Task: estimate the r2SCAN result for Ni8OSe15 (Cm).
Answer: formation energy -0.30 eV per atom

Task: estimate the HSE06 result for KCaGd2ScHfO8 (P-421m).
Answer: calculated least direct gap 4.70 eV

Q: What does r2SCAN give for MS2-LiB (P63/mmc)?
A: The bulk modulus is 36 GPa.

Q: What does r2SCAN give for Ti2SnB2 (P-6m2)?
A: The formation energy is -0.81 eV per atom.

Task: estimate the r2SCAN result for the (12-32) surface of Mo5Ga (P-3m1).
Answer: surface energy 2.75 J/m²

Task: estimate the r2SCAN result for Sc6PtCd (F4132).
Answer: magnetic moment 0.00 μB per atom

Q: What does r²SCAN+U, scaled to measurement give for Ca2ThMoO4(PO4)2 (I41/amd)?
A: The energy of Mn²⁺'s emission from r2SCAN+U is 2.26 eV.

Q: What does r²SCAN+rVV10 give for EuAg15CdIn15Se16S16 (P1) (remark: the magnetic order is undecided)?
A: The magnetic moment is 0.11 μB per atom.

Task: estimate the the study of adsorption in HSE06+D4 (starting from r²SCAN+rVV10's structures) result for the Ag2CdGeSe4(110) surface (I-4).
Answer: adsorption energy of O by HSE06+D4 2.01 eV, adsorption energy of S by HSE06+D4 0.37 eV and adsorption energy of O less that of S by HSE06+D4 1.65 eV

Q: What does r²SCAN+rVV10 give for CsLiI2 (Cmc21)?
A: The magnetic moment is 0.00 μB per atom.

Task: estimate the r2SCAN result for FeAlN2 (P3m1).
Answer: formation energy -0.82 eV per atom

Q: What does r2SCAN give for TlDy15O23(O2) (P1)?
A: The hole self-trapping energy is 1.16 eV.

Task: estimate the HSE06 result for GaS (C2/m).
Answer: calculated least direct gap 2.62 eV
In experiments on GaS (P63/mmc), the smallest direct gap is 2.79 eV (powder, diffuse reflectance).

Task: estimate the r2SCAN result for the MnGe(20-23) surface (P63/mmc).
Answer: surface energy 1.26 J/m²

Q: What does r²SCAN+rVV10 give for CsNa3In4Te8 (Cc)?
A: The elongation of the equilibrium shape is 1.03.

Task: estimate the r2SCAN result for Na4Mo3Te5 (P21/c).
Answer: magnetic moment 0.00 μB per atom

Q: What does r2SCAN give for Ti2TaC3 (Immm)?
A: The bulk modulus is 289 GPa.

Q: What does HSE06 give for SeO2 (Pmc21)?
A: The calculated least direct gap is 5.45 eV.

Task: estimate the r2SCAN result for Zn2Ta2Mo3N8 (Cmcm).
Answer: formation energy -0.74 eV per atom

Q: What does r2SCAN give for the (101) surface of LiCuZnSiS4 (Pc)?
A: The surface energy is 0.54 J/m².

Task: estimate the HSE06 result for Sc3BO6 (Pnma).
Answer: formation energy -3.43 eV per atom

Q: What does r²SCAN+rVV10 give for Rh2RuS4 (C2/m)?
A: The magnetic moment is 0.00 μB per atom.

Task: estimate the r2SCAN result for the CoNi9(001) surface (P21) (remark: on the CoNi3 side of (001), next to Co and Ni).
Answer: barrier to splitting gaseous H2O in r2SCAN 0.19 eV, barrier to splitting adsorbed H2O in r2SCAN 0.72 eV, transition-state energy for splitting H2O in r2SCAN 0.19 eV and energy of H2O's fragments side by side in r2SCAN -1.09 eV

Q: What does r2SCAN give for Ti2Cu2GeSi (P4/nmm)?
A: The bulk modulus is 152 GPa.